[M05-2X] In4AlP5 (#44): calculated E_gap = 3.71 eV [experiment: Al0.2In0.8P (P63mc): band gap 1.8 eV (nanostructure, 300 K, broad cathodoluminescence peak assigned to the shell)]
[PBEsol] LiInO2 (#141): calculated E_gap = 1.91 eV [experiment: band gap 4.0 eV (tetragonal, powder, UV-vis diffuse reflectance)]
[r2SCAN+SOC] CrB-type NbB (#63), +1.5% biaxial strain in the (010) plane: electronic DOS in a window of about ±0.2 eV centered on the Fermi energy = 0.221 states/eV per atom, average vF = 5.919 10⁵ m/s, energy relative to the unstrained structure = 9.821 meV per atom, average in-plane normal stress (+ tensile, − compressive) = 8.983 GPa
[PBEsol] B2NP (#122): C13 = 126.2 GPa, C33 = 462.4 GPa, C44 = 258.7 GPa, Poisson's ratio (Voigt–Reuss–Hill average) = 0.146, hardness (Vickers, empirical estimate) = 34.00 GPa, aggregate compressional wave velocity VP = 12.93 km s⁻¹
[r2SCAN+SOC] HgZnCdSe3 (Cc) (remark: doubtful: it includes the strain energy of another functional's geometry): mixing energy relative to HgZn2Se3 and HgCd2Se3 in the Cc structure = 2.204 meV per atom
[HSE06] Zn2SnSiSbP3 (#1): calculated minimum direct band gap = 1.477 eV
[PBEsol] Ba2SrCaSe4 (#10): formation energy = -2.04 eV atom⁻¹
[HSE06] ScZrTaO6 (#102), -2.4% biaxial strain in the (001) plane: atomic volume = 11.7 Å³/atom
[r2SCAN] LiHfIrGe (F-43m), +3% shear strain between [001] and [110]: average nearest-neighbour interatomic distance = 2.645 angstrom, minimum first-shell coordination distance d_min of Ir = 2.650 angstrom, largest Ir–ligand distance in the first coordination shell = 2.738 angstrom
[HSE06] Ti4GaC2As (#187): calculated E_gap = 0.00 eV
[PBEsol] RbLiTe (#187): C13 = 7.18 GPa, C33 = 29.89 GPa, C44 = 9.34 GPa, Poisson's ratio (Voigt–Reuss–Hill average) = 0.235, aggregate compressional wave velocity VP = 3.091 km s⁻¹, isotropic aggregate VS = 1.819 km s⁻¹
[r2SCAN] Nb2Ni (C2/m): mass density = 8.796 g/cm³, average nearest-neighbour interatomic distance = 2.610 angstrom, mean separation ⟨d⟩ between nickel and its 8 closest neighbors = 2.679 angstrom
[PET-OMat-S (machine-learned potential)] Ba2AuSb (P4/mmm): G_VRH = 14.00 GPa, Young's modulus (Voigt–Reuss–Hill average) = 36.28 GPa, C11 = 47.92 GPa, C12 = 18.08 GPa, C13 = 23.41 GPa, C33 = 40.12 GPa
[PET-OMAD-S (machine-learned potential)] MoPt2-type WPt2, +3% biaxial strain in the (001) plane, other dimensions held (remark: without LO-TO splitting): highest optical phonon frequency at Γ = 178 cm-1
[PBEsol] Lu2Ga (#139), on the lattice of Y2Ga: electronic DOS in a window of about ±0.2 eV centered on the Fermi energy = 0.793 states/eV per atom, average vF = 3.359 10⁵ m/s, isotropically averaged Drude plasma energy = 3.528 eV, Drude plasma frequency for light polarized in the basal plane = 3.974 eV, ħω_p,c = 2.399 eV, orientation-averaged ρλ product = 18.05 10⁻¹⁶ Ω m²
[PBEsol] Cu2CaGeS4 (I-42m): C13 = 61.70 GPa, C33 = 60.41 GPa, C44 = 20.99 GPa, Poisson's ratio (Voigt–Reuss–Hill average) = 0.393, aggregate compressional wave velocity VP = 4.792 km s⁻¹, isotropic aggregate VS = 2.013 km s⁻¹
[rev-vdW-DF2] Sc2Nb2SnGe (#74) (remark: doubtful: it includes the strain energy of another functional's geometry): formation energy = -0.48 eV atom⁻¹
[r2SCAN] Ag2GaAlO4 (#51) (remark: doubtful): average κL at 300 K = 22.28 W/m·K, average lattice thermal conductivity of the isotopically pure crystal at 300 K = 22.61 W/m·K
[SevenNet-l3i5 (machine-learned potential)] In4GaAs4Sb (#160): C44 = 17.39 GPa, Poisson's ratio (Voigt–Reuss–Hill average) = 0.313, hardness (Vickers, empirical estimate) = 2.942 GPa, aggregate compressional wave velocity VP = 3.680 km s⁻¹, isotropic aggregate VS = 1.919 km s⁻¹, Debye characteristic temperature from elastic data = 206.1 K
[vdW-DF-C09] Sc9Hf2Zr (#71) (remark: doubtful: it includes the strain energy of another functional's geometry): formation energy = 0.07 eV atom⁻¹
[LDA] TiZnBi (#139): calculated E_gap = 0.00 eV
[vdW-DF2] LaLu3S8 (#1): calculated E_gap = 1.98 eV
[HSE12s] ScAuAg (#107), -2% uniaxial strain along [110]: calculated E_gap = 0.00 eV
[r2SCAN] LiAg2Al3O6 (#12), on the lattice of LiAg2Ga3O6 (remark: without LO-TO splitting): highest optical phonon frequency at Γ = 669 cm-1